First-principles data

With DFT (PBE), we obtain for a selenium-for-nitrogen substitution (next to 3 Sc and 3 Y) in YScAlN$_3$ (P3m1) (3.7% Se doping) an a-axis lattice constant of 3.231 Å, a lattice parameter c of 7.861 Å, an average of the 6 shortest interatomic distances from the doping site of 2.540 Å and a volume change per atom of 2.538 %.
With RPBE+D3, we obtain for AlSb an average volume per atom of 29.7 A^3/atom. When AlSb (F-43m) is measured, the volume is 28.86 Å³/atom (diffraction).
Calculations on ZrTiMoN$_3$ (Pm) with MACE-MPA-0 (machine-learned potential) yield an average volume per atom of 10.8 A^3/atom.
Calculations on the GaPO$_4$ (100) surface (I$\bar{4}$) (4.9 Å thick film) with DFT (PBE) (remark: doubtful: it includes the strain energy of another functional's geometry) yield a γ$_{surf}$ of 0.85 J m⁻².
Calculations on a sheet of FePTe3 (C2/m) (2 layers) with rev-vdW-DF2 (remark: doubtful) yield an average nearest-neighbor distance of 2.477 Å, a thickness excluding van der Waals radii of 9.272 Å and a mean layer spacing of 6.233 Å.
With DFT (PBE), we obtain for PdCs2I2F4 (C2/m, #12) an average volume per atom of 31.8 A^3/atom.
Calculations on a (0001) surface slab of Al$_2$O$_3$ (~9 Å thick, outermost Al replaced by Ga) with AM05 yield an ionization potential of 6.35 eV.
Calculations on the KAsF$_6$ (11$\bar{2}$0) surface (R$\bar{3}$) (11.1 Å thick film) with DFT (PBEsol) yield an electron affinity (EA) of 4.52 eV.
With PBE0@PBE, we obtain for a 2D form of ordered MoSeS$_{0.5}$Te$_{0.5}$ (remark: doubtful) an electron affinity (EA) of 2.85 eV.
Calculations on the (100) surface of SiGeN2O (P21) (9.5 Å film) with DFT-LDA yield a γ$_{surf}$ of 1.92 J m⁻².
With r2SCAN meta-GGA, we obtain for Pd$_3$PtGe$_2$Si$_2$ (Pm) (remark: doubtful: it includes the strain energy of another functional's geometry) an E$_f$ of -0.49 eV/atom.
With DFT (PBE), we obtain for a neutral aluminum monovacancy (next to 3 As and 1 P) in Al$_3$PAs$_2$ (P3m1) (24-site supercell, all Δμ = 0 relative to the elemental phases) (remark: doubtful) an E$_f$ of 3.86 eV.